First-principles data

## CrTaSe4 (Cmmm)
SevenNet-l3i5 (machine-learned potential) results
atomic volume: 23 A^3/atom

## NiO (nickelous oxide) (P4₂/mmc, #131), under uniaxial strain of +1% in the [100] direction
r2SCAN results
atomic volume: 10 A^3/atom
lab value: unstrained NiO (Fm-3m): volume = 9.12 Å³/atom (diffraction)

## YbC₆ (P6₃/mmc, #194), (0001) biaxial strain, ε∥ = -2.25%, ε⊥ = 0
PBEsol results
density of electronic states g(E) within roughly 0.4 eV on either side of the Fermi level: 0.320 states/eV per atom
energy relative to the unstrained structure: 28.81 meV atom⁻¹
mean in-plane stress (negative in compression): -21.38 GPa

## SnSi₂Ge₃ (C222, #21)
GLLB-SC results
calculated Eg: 0.6 eV

## double perovskite Sr₂NiTeO₆ (C2/m, #12)
r2SCAN results
largest local magnetic moment (spin contribution): 1.684 Bohr magnetons

## Se (elemental selenium) (P3₁21, #152), +4.5% (0001) biaxial strain
PBE+D3(BJ) results
remark: doubtful
mean clamped-ion dielectric constant: 14.77
lab value: unstrained Se (trigonal, P3121): electronic permittivity = 7.7 (in the basal plane)

## ZrHfO₄ (P3̄m1, #164)
LDA results
calculated Eg: 4.0 eV

## fcc Ir (Fm-3m)
PBE results
density ρ: 22.11 g/cm3
average nearest-neighbor distance ⟨dNN⟩: 2.733 angstrom
a-axis lattice constant: 3.865 angstrom
average nearest-neighbor distance at the 12-coordinate Ir site: 2.733 angstrom
lab value: density = 22.5 g/cm³ (fcc, 293 K), a = 3.84 Å (fcc, 298 K)

## Al₄P₂AsSb (Pmm2, #25), under uniaxial strain of +3% in the [001] direction
PBEsol results
remark: without LO-TO splitting
ω_max(Γ): 393 1/cm

## wurtzite ZnS (P63mc)
PBE0@PBE results
calculated Eg: 4.4 eV
lab value: band gap = 3.91 eV (2H, 2 K, gap at Gamma)

## LaMn₂Ge₂C (P4/mmm, #123)
TPSS results
remark: doubtful: it includes the strain energy of another functional's geometry
heat of formation: -0.4 eV atom⁻¹

## Mn₃PtNi₈ (C2/m, #12)
r2SCAN results
remark: doubtful: it includes the strain energy of another functional's geometry
heat of formation: -0.2 eV atom⁻¹